compound; symmetry; method; result; observed
ReSbO6; P2_1/m, no. 11; DFT-r2SCAN; "density 6.82 g cm⁻³; decomposition energy ΔEd (compound minus competing phases) 40 meV per atom; cohesive energy per atom 4.89 eV atom⁻¹"; -
Pd2In; Pnma; DFT-PBEsol; incompressibility 158 GPa; -
LiSn4Te5; I4/mmm, no. 139; r²SCAN+rVV10; atomic volume 30.2 Å³ per atom; -
CeAu2Al2; P4/nmm, no. 129; DFT-r2SCAN; "modulus of elasticity in shear 41 GPa; Young's modulus (Y) 108 GPa"; -
TiPdCu2; Pmmn, no. 59; DFT-r2SCAN; "density 8.72 g cm⁻³; decomposition energy ΔEd (compound minus competing phases) 33 meV per atom; cohesive energy per atom 4.45 eV atom⁻¹; electronic density of states at the Fermi level N(EF) 0.59 per eV per atom"; -
rock-salt CoO; Fm-3m; r²SCANh; formation energy from the elements -1.38 eV atom⁻¹; formation enthalpy -237.9 kJ/mol
BiPdS(201) surface; P2_13, no. 198; DFT-r2SCAN; surface energy per unit area 0.70 J/m2; -
FeCo5Ga6; Immm, no. 71; DFT-r2SCAN; atomic volume 11.8 Å³ per atom; -